Calculated properties

Mn<sub>2</sub>Fe<sub>2</sub>PdCo (P2/m) by MACE-MPA-0 (machine-learned potential) → modulus of rigidity (Hill average) 71.11 GPa, E<sub>VRH</sub> 168.9 GPa, ν<sub>VRH</sub> 0.188, longitudinal acoustic velocity (polycrystalline average) 4.609 km s⁻¹, transverse wave speed c<sub>T</sub> in a polycrystalline solid 2.858 km s⁻¹, Debye temperature derived from elastic moduli 406.4 K
InAl<sub>2</sub>NAs<sub>2</sub> (P3m1), (0001) plane strained biaxially by +1.5% by vdW-DF3-opt2 → strain energy 4.468 meV per atom, mean in-plane stress (negative in compression) 2.368 GPa
LiO (P-62m), +3% strain along [1-100], no Poisson relaxation by PBEsol0 → computed smallest valence-to-conduction band gap at the same k-point 5.781 eV; vs measured: unstrained LiO (P63/mmc): optical gap 3.0 eV (powder, 295 K, UV/Vis diffuse reflectance)
CsCdSb (P6<sub>3</sub>/mmc) by MACE-MPA-0+D3(BJ) (machine-learned potential) → bulk modulus 21 GPa
ScLiS<sub>2</sub> (R-3m) by r²SCAN → ρ 2.122 g/cc, avg. NN distance r<sub>NN</sub> 2.334 Å, lattice constant a 3.798 Å, cell length c 21.80 Å, mean bond length between the Li site and its 2 nearest neighbours 2.247 Å
Sr<sub>2</sub>CdO<sub>3</sub> (I4/mmm) by B3PW91 → computed E<sub>g</sub> 3.18 eV
Hf<sub>2</sub>NbMo<sub>3</sub> (R-3m) by GGA-PBEsol → ρ<sub>0λ</sub> within the basal plane 11.58 10⁻¹⁶ Ω m², bulk resistivity × MFP, c direction 13.31 10⁻¹⁶ Ω m², ν<sub>VRH</sub> 0.341, longitudinal acoustic velocity (polycrystalline average) 5.044 km s⁻¹, transverse wave speed c<sub>T</sub> in a polycrystalline solid 2.480 km s⁻¹, Debye temperature derived from elastic moduli 316.7 K
TaFePtPd (I-4m2), (001) plane strained biaxially by -2% by MS1 → V/N 14.2 A^3/atom